{"formula": "WVIr2", "sg": "P4/mmm", "xc": "HSE06 hybrid DFT", "electronic density of states near the Fermi level (within about 0.2 eV) [states/eV per atom]": 0.564, "⟨v_F⟩ [10⁵ m/s]": 6.585}
{"formula": "Ba4AsCl5", "sg": "Immm", "xc": "r2SCAN meta-GGA", "total (electronic + ionic) dielectric constant": 9.1}
{"formula": "gamma-magnesium orthogermanate", "case": "+1.2% strain applied along the [001] axis", "xc": "r2SCAN meta-GGA", "volume per atom [A^3/atom]": 10.1, "experiment": "unstrained Mg2GeO4 (Fd-3m): volume = 10.01 Å³/atom (diffraction)"}
{"formula": "Mg2Cu6C", "sg": "Fm-3m", "xc": "SCAN", "ΔE_f [eV atom⁻¹]": 0.14}
{"formula": "PtCd2In", "sg": "P4/mmm", "xc": "MACE-MPA-0 (machine-learned potential)", "bulk modulus B_0 [GPa]": 87}
{"formula": "LiRuP2O6", "sg": "R3", "xc": "HSE06 hybrid DFT", "remark": "doubtful: it relaxed to a cell whose proportions differ from the given one's by over 8%", "largest local spin magnetic moment μ_spin [μ_B]": 0.694}
{"formula": "H2AlI5", "sg": "P1", "xc": "DFT-LDA", "directionally averaged hole effective mass (harmonic mean) [m0]": 0.720, "G_VRH [GPa]": 7.30, "VRH-averaged elastic modulus E [GPa]": 17.91, "Hill-averaged Poisson ratio": 0.227}
{"formula": "Ti3RuCN", "sg": "Imm2", "xc": "HSE06 hybrid DFT", "electronic density of states near the Fermi level (within about 0.2 eV) [states/eV per atom]": 0.462}
{"formula": "NiLi7", "sg": "Fm-3m", "xc": "SCAN", "electronic density of states near the Fermi level (within about 0.2 eV) [states/eV per atom]": 0.412}
{"formula": "Ti2VCu", "sg": "P42/mmc", "xc": "r2SCAN+SOC", "electronic density of states near the Fermi level (within about 0.2 eV) [states/eV per atom]": 0.835}
{"formula": "Ru2Ni", "sg": "C2/c", "xc": "HSE06 hybrid DFT", "volume per atom [A^3/atom]": 12.3}
{"formula": "Ba2Sr2Cd4Si3Ge", "sg": "I4mm", "xc": "HSE06 hybrid DFT", "volume per atom [A^3/atom]": 27.4}
{"formula": "RbMgAuS2", "sg": "Cmme", "xc": "HSE06 hybrid DFT", "computed energy gap [eV]": 3.08}
{"formula": "Cr3N", "sg": "P6322", "case": "-4.5% biaxial strain in the (0001) plane, other dimensions held", "xc": "HSE06 hybrid DFT", "computed energy gap [eV]": 0.00}
{"formula": "Ag8Sn3Ge", "sg": "P1", "xc": "DFT (PBEsol)", "volume per atom [A^3/atom]": 18.6}
{"formula": "WMnMoAl", "sg": "F-43m", "case": "in the unit cell of WMnFeAl", "xc": "HSE06 hybrid DFT", "computed energy gap [eV]": 0.00}